Crystal	Space group	Case	Theory	Remark	Result	experimental value
ordered Ba0.5Sr0.5Zr0.5Ti0.5O3	F-43m	neutral Zr antisite on the Ba site (Zr_Ba), 40-atom cell	PBEsol	doubtful: the moment doesn't fit the electron count, so bands are partly filled on this k-mesh	calculated max. energy gap near EF 2.503 eV; calculated energy gap between occupied and unoccupied states 0.000 eV	-
ordered Al0.75Ga0.25N	Pm-3m	Mg-on-Ga substitution (Mg_Ga), 1 in 4	PBE	-	calculated max. energy gap near EF 3.377 eV; calculated energy gap between occupied and unoccupied states 0.000 eV	Al0.75Ga0.25N (alloy, wurtzite, P63mc): band gap = 5.25 eV (film, 300 K, deep-UV photoluminescence)
ordered W0.25Mo0.75Se0.5Te1.5	P3m1	-	HSE06	-	calculated max. energy gap near EF 0.561 eV; calculated energy gap between occupied and unoccupied states 0.561 eV	-
beta-Si3N4	P63/m	Ge-on-Si substitution (Ge_Si), 1 in 12	PBEsol	-	calculated max. energy gap near EF 3.779 eV; calculated energy gap between occupied and unoccupied states 3.779 eV	undoped Si3N4 (amorphous): band gap = 5.0 eV (approximate value)
ordered Si0.5Ge0.5	Imm2	S-on-Ge substitution (S_Ge), 1 in 16	HSE03	-	calculated max. energy gap near EF 0.467 eV; calculated energy gap between occupied and unoccupied states 0.467 eV	Si0.5Ge0.5 (alloy, amorphous): optical gap = 1.45 eV (film, hydrogenated a-Si,Ge:H, about 50 at.% Ge, glow discharge, Tauc plot)
ZnMg2O3	P-3m1	Li-on-Mg substitution (Li_Mg), under +1.2% of biaxial strain in the (0001) plane ({111} on the underlying cubic axes), 1 in 8	LDA	-	calculated max. energy gap near EF 3.437 eV; calculated energy gap between occupied and unoccupied states 0.000 eV	-
Ni2SiO4 spinel	-	-	PBEsol+U	-	calculated max. energy gap near EF 2.998 eV; calculated energy gap between occupied and unoccupied states 2.998 eV	-
TiHfPbSrO6	I-4	-	PBE0	-	calculated max. energy gap near EF 4.579 eV; calculated energy gap between occupied and unoccupied states 4.579 eV	-
HfTi3O8	C2/m	-	PBE	-	calculated max. energy gap near EF 1.932 eV; calculated energy gap between occupied and unoccupied states 1.932 eV	-
Sn3TiS8	R-3m	-	PBEsol	-	calculated max. energy gap near EF 0.454 eV; calculated energy gap between occupied and unoccupied states 0.454 eV	-
GaBNP	Pmn21	Mn substituting for B, 1 in 8	HSE06	-	calculated max. energy gap near EF 0.778 eV; calculated energy gap between occupied and unoccupied states 0.000 eV; total magnetization of the cell 4 μB; maximum local spin moment 3.812 μB	-
Li8HfO6	R-3	N substituting for O, 16.7% N	PBE	-	calculated max. energy gap near EF 3.679 eV; calculated energy gap between occupied and unoccupied states 0.446 eV	-
Pt2SnS3Se3	P3m1	-	r²SCAN+D3(BJ)	-	calculated max. energy gap near EF 0.697 eV; calculated energy gap between occupied and unoccupied states 0.697 eV	-
ordered Na0.5Li0.5S	P3m1	neutral S antisite on the Li site (S_Li) (site 2 of 4), 48-atom cell	HSE06	-	calculated max. energy gap near EF 0.884 eV; calculated energy gap between occupied and unoccupied states 0.207 eV; total magnetization of the cell 1 μB; maximum local spin moment 0.386 μB	-
As2Te3	C2/m	-	r²SCAN+D3(BJ)-ATM	-	calculated max. energy gap near EF 0.589 eV	band gap = 1.0 eV (monoclinic, 0 K)
ordered In0.25Ga0.75Se0.5S0.5	P3m1	-	r²SCAN0	-	calculated max. energy gap near EF 2.737 eV; calculated energy gap between occupied and unoccupied states 2.737 eV	-
ordered Si0.75Ge2.25N4	P1	-	HSE06@PBE	-	calculated max. energy gap near EF 4.113 eV; calculated energy gap between occupied and unoccupied states 4.113 eV	-
PdSeS	P21/c	-	HSE06	-	calculated max. energy gap near EF 0.875 eV; calculated energy gap between occupied and unoccupied states 0.875 eV	PdSeS (PdS2 type): band gap = 0.65 eV
ordered MgSn0.5Ge0.5O3	R3	-	HSE06	-	calculated max. energy gap near EF 3.974 eV; calculated energy gap between occupied and unoccupied states 3.974 eV	-
YSeH	P-6m2	N-on-Se substitution (N_Se), 1 in 8	PBEsol	doubtful: the moment doesn't fit the electron count, so bands are partly filled on this k-mesh	calculated max. energy gap near EF 1.314 eV; calculated energy gap between occupied and unoccupied states 0.000 eV	-
h-MgO	-	neutral interstitial Mg (Mg_i), 32-atom cell	mBJ	-	calculated max. energy gap near EF 4.752 eV; calculated energy gap between occupied and unoccupied states 0.000 eV	undoped MgO (phase not stated): band gap = 7.8 eV (bulk value, approximate)
Au2O3	Fdd2	-	HSE06@PBE	-	calculated max. energy gap near EF 2.372 eV; calculated energy gap between occupied and unoccupied states 2.372 eV	-
NaMgVO4	Cmcm	-	PBEsol	-	calculated max. energy gap near EF 3.624 eV; calculated energy gap between occupied and unoccupied states 3.624 eV	-
HgTe	P3221	under +2.25% of biaxial strain in the (0001) plane	PBE+D4	-	calculated max. energy gap near EF 0.338 eV; calculated energy gap between occupied and unoccupied states 0.338 eV	unstrained HgTe (zincblende, F-43m): band gap = 0.0 eV (298 K, zero-gap, direct)
WSSe	P3m1	P substituting for S (site 1 of 4), 1 in 16	r²SCAN+D3(BJ)-ATM	doubtful	calculated max. energy gap near EF 0.764 eV	WSSe (P3m1): optical gap = 1.84 eV (film, 1 layer, photoluminescence band centre)
ordered Hg0.5Mg0.5S	P3m1	-	PBE+D3(BJ)	-	calculated max. energy gap near EF 0.721 eV; calculated energy gap between occupied and unoccupied states 0.721 eV	-
PdK2Cl4	P4/mmm	-	HSE06@PBE	doubtful	calculated max. energy gap near EF 2.988 eV	optical gap = 1.83 eV (single crystal, 8 K, optical absorption)
PdNa2C2	P-3m1	-	r2SCAN	-	calculated max. energy gap near EF 0.989 eV; calculated energy gap between occupied and unoccupied states 0.989 eV	smallest direct gap = 2.09 eV (powder, diffuse reflectance)
Hf3ZrO8	I-42m	-	PBE	-	calculated max. energy gap near EF 4.441 eV; calculated energy gap between occupied and unoccupied states 4.441 eV	-
SnAl15Se12S4	P3m1	-	r²SCAN+rVV10	-	calculated max. energy gap near EF 1.371 eV; calculated energy gap between occupied and unoccupied states 0.000 eV	-
LiHS	Pmc21	-	LDA	-	calculated max. energy gap near EF 3.090 eV; calculated energy gap between occupied and unoccupied states 3.090 eV	-
NiNa2O2	C2/m	Cu-on-Ni substitution (Cu_Ni), 1 in 7	r²SCAN+rVV10	-	calculated max. energy gap near EF 1.024 eV; calculated energy gap between occupied and unoccupied states 1.024 eV	-